Computed values

| formula | space group | observed | method | energy of formation [eV per atom] |
|---|---|---|---|---|
| Ca₂NdNbO₆ | #4 | - | r2SCAN meta-GGA | -3.37 |
| ScRh3B2 | P6/mmm | - | r2SCAN meta-GGA | -0.71 |
| sodium indate | #166 | - | r2SCAN meta-GGA | -1.89 |
| A-site-ordered perovskite BiCu₃Mn₄O₁₂ | - | - | r2SCAN meta-GGA | -1.56 |
| YZnSn₂ | #129 | - | r2SCAN meta-GGA | -0.48 |
| BaGeSe3 | Cmce | - | r2SCAN+rVV10 | -1.18 |
| SrCo₂H₆ | #51 | - | r2SCAN meta-GGA | -0.26 |
| C11b tungsten disilicide | - | formation enthalpy -22.2 kcal/mol, or -0.321 eV/atom (298 K) | r2SCAN meta-GGA | -0.31 |
| Pd20Au3Ge6 | Fm-3m | - | r2SCAN meta-GGA | -0.32 |
| BaFe₂H₆ | #191 | - | r2SCAN meta-GGA | -0.26 |
| YSc3O6 | Ia-3 | - | r2SCAN meta-GGA | -3.83 |
| NdCdIn₂ | #123 | - | r2SCAN meta-GGA | -0.54 |
| SrBe₂P₂ | #139 | - | LAK | -0.77 |
| ordered Ba₀.₅Sr₀.₅O | #227 | - | r2SCAN meta-GGA | -2.85 |
| titanium monofluoride | #166 | - | r2SCAN+rVV10 | -2.52 |
| P₄Se₅ | #33 | - | r2SCAN+D4 | -0.02 |
| LiGa₂V₃O₈ | #166 | - | HSE06 hybrid DFT | -2.48 |
| RbScSe2 | R-3m | - | r2SCAN meta-GGA | -1.85 |
| ScHf₂N₃ | #164 | - | r2SCAN meta-GGA | -2.06 |
| Tl₂BaO₂ | #166 | - | r2SCAN meta-GGA | -1.51 |
| lithium manganese(III) oxide | #59 | formation enthalpy -839.4 kJ/mol (powder, 300 K) | r2SCAN+U | -2.17 |
| CaZn₂O₃ | #44 | - | r2SCAN+rVV10 | -2.10 |
| Co₃Si | #194 | - | revTPSS | -0.34 |
| Y-124 (Y-124) | - | - | r2SCAN meta-GGA | -1.90 |